Calculated properties

According to vdW-DF2, spinel-type potassium cadmium cyanide has a stiffness matrix element C33 of 21.7 GPa, a stiffness matrix element C44 of 2.0 GPa and a stiffness matrix element C66 of 2.0 GPa. At the rVV10 level, orthorhombic zinc monoantimonide shows a stiffness matrix element C33 of 82.4 GPa, a stiffness matrix element C44 of 18.5 GPa and a stiffness matrix element C66 of 28.1 GPa. At the RPBE level, Mn2BaP2 in #139 shows a stiffness matrix element C33 of 81.7 GPa, a stiffness matrix element C44 of 26.6 GPa and a stiffness matrix element C66 of 40.1 GPa. At the PBE0 level, MnB4 (manganese tetraboride) in #14 shows a stiffness matrix element C33 of 567 GPa, a stiffness matrix element C44 of 266 GPa and a stiffness matrix element C66 of 274 GPa. Experiment gives RuO2 (Pa-3) a C44 of 144 GPa (Brillouin scattering). At the LAK level, RuO2 (ruthenium oxide) in #205 shows a stiffness matrix element C33 of 410 GPa, a stiffness matrix element C44 of 162 GPa and a stiffness matrix element C66 of 162 GPa. In experiments on SnS2 (P-3m1), the C33 is 39 GPa (2H (also labelled 1T), trigonal berndtite, single crystal, 295 K, rho*v_L^2 from time-domain Brillouin scattering velocity). According to BEEF-vdW, 2H-stannic sulfide in #164 has a stiffness matrix element C33 of 17.5 GPa, a stiffness matrix element C44 of 3.7 GPa and a stiffness matrix element C66 of 39.9 GPa. According to r²SCAN+D3, NZP-type RbTi2P3O12 has a stiffness matrix element C33 of 244 GPa, a stiffness matrix element C44 of 87.1 GPa and a stiffness matrix element C66 of 52.3 GPa. Experimentally, Ru2CeSi2 (I4/mmm) has a C33 of 121.5 GPa (tetragonal ThCr2Si2-type, 300 K, elastic constants reported in earlier work). At the HSEsol level, Ru2CeSi2 in #139 shows a stiffness matrix element C33 of 192 GPa, a stiffness matrix element C44 of 82.5 GPa and a stiffness matrix element C66 of 136 GPa. At the DFT (PBE) level, BiCuOSe (bismuth copper selenium oxide) in #129 shows a stiffness matrix element C33 of 90.7 GPa, a stiffness matrix element C44 of 23.5 GPa and a stiffness matrix element C66 of 38.7 GPa. Measurements on ZnS (P63mc) find a C33 of 140 GPa (single crystal, ultrasonic), a C44 of 28 GPa (single crystal, ultrasonic) and a C66 of 32.4 GPa. According to rVV10, 2H-zinc(II) sulfide has a stiffness matrix element C33 of 137 GPa, a stiffness matrix element C44 of 26.4 GPa and a stiffness matrix element C66 of 30.9 GPa. At the vdW-DF3-opt2 level, Bi2Ga4O9 in Pbam shows a stiffness matrix element C33 of 201 GPa, a stiffness matrix element C44 of 61.4 GPa and a stiffness matrix element C66 of 70.1 GPa. At the RPBE level, brownmillerite-type dicalcium ferrite shows a stiffness matrix element C33 of 178 GPa, a stiffness matrix element C44 of 57.7 GPa and a stiffness matrix element C66 of 54.7 GPa. At the PBE0 level, MnP-type nickel monosilicide in #62 shows a stiffness matrix element C33 of 262 GPa, a stiffness matrix element C44 of 134 GPa and a stiffness matrix element C66 of 148 GPa. According to r²SCAN+rVV10, CrPdO2 in #166 has a stiffness matrix element C33 of 564 GPa, a stiffness matrix element C44 of 46.8 GPa and a stiffness matrix element C66 of 75.2 GPa. Experimentally, WC (P-6m2) has a C33 of 972 GPa (single crystal, ultrasonic pulse-echo) and a C44 of 328 GPa (single crystal). At the HSEsol level, δ-tungsten monocarbide shows a stiffness matrix element C33 of 1094 GPa, a stiffness matrix element C44 of 356 GPa and a stiffness matrix element C66 of 270 GPa. Experiment gives Y3Al5O12 (Ia-3d) a C44 of 115 GPa (cubic). According to vdW-DF-cx, YAG (yttrium aluminium garnet) has a stiffness matrix element C33 of 325 GPa, a stiffness matrix element C44 of 108 GPa and a stiffness matrix element C66 of 108 GPa.